Calculations on stannite copper cadmium germanium selenide (+2.4% uniaxial strain parallel to [110]) with r²SCAN yield an a of 5.849 Å, a unit cell dimension c of 10.90 Å, a density of 5.595 g cm⁻³, an average nearest-neighbor distance of 2.443 Å, a shortest Cu–neighbor distance in the first coordination shell of 2.413 Å and a longest center-to-vertex distance in the Cu coordination polyhedron of 2.425 Å. In experiments on unstrained Cu2CdGeSe4 (I-42m), a = 5.75 Å. In experiments on unstrained Cu2CdGeSe4 (α, stannite type, I-42m), the density is 5.45 g/cm³.